{"formula": "zinc-blende Si0.5Ge0.5", "xc": "r²SCAN", "bulk modulus [GPa]": 84}
{"formula": "Ti2ZrMoSi4", "sg": "C2/m", "xc": "MACE-MPA-0 (machine-learned potential)", "bulk modulus [GPa]": 140}
{"formula": "cubic ZnCo", "sg": "Pm-3m, cubic", "xc": "PET-OMat-S (machine-learned potential)", "bulk modulus [GPa]": 152}
{"formula": "Co2NiGe6", "sg": "P-3m1", "xc": "PET-OMat-S (machine-learned potential)", "bulk modulus [GPa]": 126}
{"formula": "cubic ordered AlAs0.75P0.25", "sg": "P-43m, cubic", "xc": "SCAN", "bulk modulus [GPa]": 78}
{"formula": "hexagonal HfWN2", "sg": "P-6m2, hexagonal", "xc": "PBE", "bulk modulus [GPa]": 292}
{"formula": "cubic MgAg2Sc", "sg": "Fm-3m, cubic", "xc": "r²SCAN", "bulk modulus [GPa]": 80}
{"formula": "monoclinic SnPtS4", "sg": "P2/m, monoclinic", "xc": "PET-OMat-S+D3(BJ) (machine-learned potential)", "bulk modulus [GPa]": 48}
{"formula": "rhombohedral ordered AlAs0.5P0.5", "sg": "R3m, rhombohedral", "xc": "MACE-MPA-0+D3(BJ) (machine-learned potential)", "bulk modulus [GPa]": 96}
{"formula": "monoclinic Ga4Al3As7", "sg": "Cm, monoclinic", "case": "ordered, space group Cm, 48% unlike pairs", "xc": "GFN1-xTB (tight binding)", "bulk modulus [GPa]": 61}
{"formula": "SrCaPCl", "sg": "P4/mmm", "xc": "PET-MAD-S 1.6 (machine-learned potential)", "bulk modulus [GPa]": 44}
{"formula": "β-Sn3N4", "xc": "PBE", "bulk modulus [GPa]": 107, "measured": "Sn3N4 (Fd-3m): bulk modulus 158 GPa (powder, high-pressure X-ray diffraction in argon)"}
{"formula": "trigonal CrHf4NbN6", "sg": "P-3m1, trigonal", "xc": "PET-OMat-S (machine-learned potential)", "bulk modulus [GPa]": 253}
{"formula": "face-centered tetragonal In", "xc": "PET-OMAD-S (machine-learned potential)", "remark": "doubtful", "bulk modulus [GPa]": 42, "measured": "bulk modulus 41.1 GPa (fct)"}
{"formula": "InScN2", "sg": "Cm", "xc": "r²SCAN", "bulk modulus [GPa]": 142}
{"formula": "B2 NiAl", "sg": "Pm-3m, cubic", "case": "in the IrAl lattice", "xc": "PBEsol", "bulk modulus [GPa]": 93, "measured": "unstrained NiAl (Pm-3m): bulk modulus 158 GPa"}
{"formula": "SrCuO2", "sg": "P4/mmm", "case": "on the lattice of CaCuO2", "xc": "PBE", "bulk modulus [GPa]": 172}
{"formula": "trigonal Hf5NbN6", "sg": "P-3m1, trigonal", "xc": "MACE-MPA-0 (machine-learned potential)", "bulk modulus [GPa]": 281}
{"formula": "rhombohedral Li2ScTaRh4", "sg": "R-3m, rhombohedral", "xc": "MACE-MPA-0 (machine-learned potential)", "bulk modulus [GPa]": 142}
{"formula": "tetragonal La2FeAlO6", "sg": "P4/mmm, tetragonal", "xc": "MACE-MPA-0 (machine-learned potential)", "bulk modulus [GPa]": 178}
{"formula": "t-Te", "xc": "PBE+D3(BJ)", "bulk modulus [GPa]": 36, "measured": "bulk modulus 19.4 GPa (trigonal chain structure, high-pressure x-ray diffraction)"}
{"formula": "rhombohedral RuNiAl4", "sg": "R-3m, rhombohedral", "xc": "MACE-MPA-0 (machine-learned potential)", "bulk modulus [GPa]": 110}
{"formula": "cubic V6RuGe", "sg": "Pm-3, cubic", "xc": "MACE-MPA-0 (machine-learned potential)", "bulk modulus [GPa]": 194}
{"formula": "LuGaO3", "sg": "R3c", "xc": "MACE-MPA-0 (machine-learned potential)", "bulk modulus [GPa]": 151}
{"formula": "hexagonal InP", "sg": "P63mc, hexagonal", "case": "in the InAs lattice", "xc": "PBEsol", "bulk modulus [GPa]": 38, "measured": "unstrained InP (zincblende, F-43m): bulk modulus 71.1 GPa (300 K, derived from measured elastic constants, ultrasonic wave velocity)"}
{"formula": "ZrW3Si4", "sg": "Pmm2", "xc": "PET-OMat-S (machine-learned potential)", "remark": "doubtful: it relaxed to a cell whose proportions differ from the given one's by over 8%", "bulk modulus [GPa]": 180}
{"formula": "tetragonal Sc2PBr3", "sg": "P4/mmm, tetragonal", "xc": "MACE-MPA-0 (machine-learned potential)", "bulk modulus [GPa]": 52}
{"formula": "rhombohedral NiCoC2O6", "sg": "R-3, rhombohedral", "xc": "PET-OMat-S (machine-learned potential)", "bulk modulus [GPa]": 122}
{"formula": "Mg4GeSiO8", "sg": "I-4", "xc": "rigid-ion Morse (force field)", "bulk modulus [GPa]": 113}
{"formula": "cubic NbRu2Ag", "sg": "Fm-3m, cubic", "xc": "SevenNet-l3i5 (machine-learned potential)", "bulk modulus [GPa]": 215}
{"formula": "tetragonal ReNi4", "sg": "I4/m, tetragonal", "xc": "PBEsol", "bulk modulus [GPa]": 275}
{"formula": "trigonal Co2CuAl", "sg": "P3m1, trigonal", "xc": "PET-OMat-S (machine-learned potential)", "bulk modulus [GPa]": 146}